Calculated properties

Within HSE06+D3(BJ), a neutral Se-site vacancy (site 1 of 3) in InGaSeTe in P3m1 (calculated in a cell of 36 atoms) is found to have a computed widest band gap in the vicinity of the Fermi level of 0.724 eV and a computed E$_{gap}$ (HOMO-LUMO) of 0.724 eV.

CdZn$_3$STe$_3$ in Pm was studied in HSE06, where its computed widest band gap in the vicinity of the Fermi level equals 1.787 eV and its computed E$_{gap}$ (HOMO-LUMO) equals 1.787 eV.

P substituting for S (next to 2 Cd and 2 Mg) in Mg3Cd3S2Te4 in P1 (1 in 6) was studied in PBEsol, where its computed widest band gap in the vicinity of the Fermi level equals 0.990 eV and its computed E$_{gap}$ (HOMO-LUMO) equals 0.000 eV.

Sr$_5$O$_4$ in I4/m was studied in HSE06, where its computed widest band gap in the vicinity of the Fermi level equals 2.461 eV and its computed E$_{gap}$ (HOMO-LUMO) equals 0.570 eV.

Within HSE06, Cl incorporated on the F sublattice in BaCuSeF in P4/nmm (on 1 of 8 sublattice sites) is found to have a computed widest band gap in the vicinity of the Fermi level of 2.486 eV and a computed E$_{gap}$ (HOMO-LUMO) of 2.486 eV. When BaCuSeF (P4/nmm) is measured, the band gap is 3.0 eV (298 K, bulk, undoped).

A neutral H-site vacancy (site 1 of 4) in Cs$_2$NH$_5$ in Cm (calculated in a cell of 32 atoms) was studied in AM05, where its computed widest band gap in the vicinity of the Fermi level equals 2.286 eV and its computed E$_{gap}$ (HOMO-LUMO) equals 0.614 eV.

Ca incorporated on the Hg sublattice in zinc-blende HgSe in F-43m (on 1 of 16 sublattice sites) was studied in PBE0, where its computed widest band gap in the vicinity of the Fermi level equals 0.640 eV and its computed E$_{gap}$ (HOMO-LUMO) equals 0.640 eV. As measured, undoped HgSe (F-43m) has a band gap of 0.0 eV (zero-gap material).

Within HSE06, neutral antisite Pt on the Ge sublattice in Ti$_3$Pt$_3$Ge$_2$Si in Imm2 (calculated in a cell of 36 atoms) (remark: doubtful: the moment doesn't fit the electron count, so bands are partly filled on this k-mesh) is found to have a computed widest band gap in the vicinity of the Fermi level of 0.840 eV, a computed E$_{gap}$ (HOMO-LUMO) of 0.000 eV, a total spin moment m$_s$ of the cell of 1 Bohr magnetons and a maximum local spin moment of 0.192 Bohr magnetons.

Within DD-RSH-CAM, Sb substituting for Zn in BaZnP2O7 in P-1 (1 in 4) is found to have a computed widest band gap in the vicinity of the Fermi level of 4.145 eV, a computed E$_{gap}$ (HOMO-LUMO) of 4.145 eV, a total spin moment m$_s$ of the cell of 1 Bohr magnetons and a maximum local spin moment of 0.242 Bohr magnetons.

Cd incorporated on the Ag sublattice in AgP$_3$O$_8$ in C2/m (on 1 of 4 sublattice sites) was studied in sX-LDA, where its computed widest band gap in the vicinity of the Fermi level equals 3.743 eV, its computed E$_{gap}$ (HOMO-LUMO) equals 0.863 eV, its total spin moment m$_s$ of the cell equals 1 Bohr magnetons and its maximum local spin moment equals 0.418 Bohr magnetons.

SnGe in P-6m2 was studied in Hartree-Fock (remark: doubtful), where its computed widest band gap in the vicinity of the Fermi level equals 5.100 eV and its computed E$_{gap}$ (HOMO-LUMO) equals 5.100 eV.

Within HSE06, In substituting for Sn (site 2 of 4) in Sn8GeSi7 in P-4 (1 in 16) is found to have a computed widest band gap in the vicinity of the Fermi level of 0.293 eV and a computed E$_{gap}$ (HOMO-LUMO) of 0.000 eV.

Bi substituting for Ge (site 3 of 3) in Si4CGe3 in C2 (1 in 24) was studied in HSE06, where its computed widest band gap in the vicinity of the Fermi level equals 0.683 eV and its computed E$_{gap}$ (HOMO-LUMO) equals 0.000 eV.

Mg substituting for W in CaWO4 in I41/a (1 in 8) was studied in PBEsol (remark: doubtful), where its computed widest band gap in the vicinity of the Fermi level equals 2.985 eV.

A neutral vacant Ba site (12-fold site) in CuBa₂TeO₆ in C2/m (40-atom cell) was studied in N12 (remark: doubtful: the moment doesn't fit the electron count, so bands are partly filled on this k-mesh), where its computed widest band gap in the vicinity of the Fermi level equals 1.192 eV and its computed E$_{gap}$ (HOMO-LUMO) equals 0.000 eV.

Within GAM, Au incorporated on the Cd sublattice in CdZn$_3$S$_2$Se$_2$ in Cm (on 1 of 4 sublattice sites) is found to have a computed widest band gap in the vicinity of the Fermi level of 1.533 eV and a computed E$_{gap}$ (HOMO-LUMO) of 0.000 eV.

Within HSE06, Ca incorporated on the Mg sublattice in double perovskite Ba$_2$MgMoO$_6$ (on 1 of 4 sublattice sites) is found to have a computed widest band gap in the vicinity of the Fermi level of 3.425 eV and a computed E$_{gap}$ (HOMO-LUMO) of 3.425 eV. In experiments on undoped Ba2MgMoO6 (Fm-3m), the band gap is 2.7 eV (powder, diffuse reflectance).

Si incorporated on the As sublattice (site 3 of 7) in In$_4$GaAl$_2$As$_7$ in Cm (on 1 of 21 sublattice sites) was studied in HSE06, where its computed widest band gap in the vicinity of the Fermi level equals 1.059 eV and its computed E$_{gap}$ (HOMO-LUMO) equals 0.000 eV.

Within HSE06, a neutral P-site vacancy (site 2 of 2) in In$_5$P$_3$Sb$_2$ in C2 (calculated in a cell of 40 atoms) is found to have a computed widest band gap in the vicinity of the Fermi level of 0.386 eV and a computed E$_{gap}$ (HOMO-LUMO) of 0.000 eV.

Within PBEsol, N incorporated on the O sublattice (site 1 of 4) in La$_2$TaNbO$_8$ in C2 (on 1 of 16 sublattice sites) is found to have a computed widest band gap in the vicinity of the Fermi level of 2.716 eV and a computed E$_{gap}$ (HOMO-LUMO) of 0.494 eV.

Within r²SCAN, a neutral O-site vacancy (3-fold site) in SrCO$_3$ in Imm2 (calculated in a cell of 30 atoms) is found to have a computed widest band gap in the vicinity of the Fermi level of 3.662 eV and a computed E$_{gap}$ (HOMO-LUMO) of 3.662 eV.

Within HSE06, P incorporated on the S sublattice (site 1 of 6) in Cd$_7$HgS$_6$Te$_2$ in P3m1 (on 1 of 18 sublattice sites) is found to have a computed widest band gap in the vicinity of the Fermi level of 0.959 eV and a computed E$_{gap}$ (HOMO-LUMO) of 0.000 eV.

I substituting for S (site 2 of 2) in Cd2Zn2S3Se in Amm2 (1 in 12) was studied in r²SCAN, where its computed widest band gap in the vicinity of the Fermi level equals 1.423 eV and its computed E$_{gap}$ (HOMO-LUMO) equals 0.000 eV.

Within LDA, perovskite YGaO$_3$ in Pnma is found to have a computed widest band gap in the vicinity of the Fermi level of 3.934 eV and a computed E$_{gap}$ (HOMO-LUMO) of 3.934 eV.